Calculations on an ultrathin sheet of Bi2PbSe4 (uniaxial ΔL/L0 = +1% along the in-plane direction orthogonal to a shortest lattice vector) with PW91 yield a mean electron mass of 0.11 electron masses.
With RPBE, we obtain for La2O7TaY [Cmmm] (remark: doubtful) a mean electron mass of 0.94 electron masses.
With LDA, we obtain for AlB2N3 [Cm] (at 2 GPa) a mean electron mass of 0.78 electron masses.
Calculations on As2Ga2InP [Imm2] with rSCAN yield a mean electron mass of 0.06 electron masses.
Calculations on ordered In0.5Ga0.5P [P-4m2] (cell parameters taken from InAlP2) with WC yield a mean electron mass of 0.07 electron masses. Experiment gives In0.5Ga0.5P (alloy, F-43m) an electron mass of 0.092 m_e (film, optically detected cyclotron resonance).
With revPBE, we obtain for LaCuZr2O6 [P4/mmm] a mean electron mass of 0.44 electron masses.
Calculations on Br6CdCs2Pb [Fm-3m] (+2% biaxial (001) strain at constant perpendicular cell length) with PBEsol yield a mean electron mass of 0.27 electron masses.
With PBE, we obtain for ordered Ge0.1Si0.9 [R3m] (+2% [1-100] uniaxial strain, lateral dimensions fixed) (remark: doubtful: the k-points may have missed a band edge, or a crossing of bands) a mean electron mass of 0.29 electron masses.
Calculations on ordered CdSe0.5S0.25Te0.25 [Pmm2] (+1.5% [100] uniaxial strain) with r2SCAN+D3(BJ) yield a mean electron mass of 0.10 electron masses.
Calculations on cubic tricesium antimonide (-1% [110] uniaxial strain) with PBE+rVV10L yield a mean electron mass of 0.14 electron masses.
With MS2, we obtain for ordered W0.75Mo0.25O3 [I4mm] (+1.6% [001] uniaxial strain, lateral dimensions fixed) a mean electron mass of 0.24 electron masses.
Calculations on O6Pb2ScTa [Amm2] with PBE (remark: doubtful) yield a mean electron mass of 0.73 electron masses.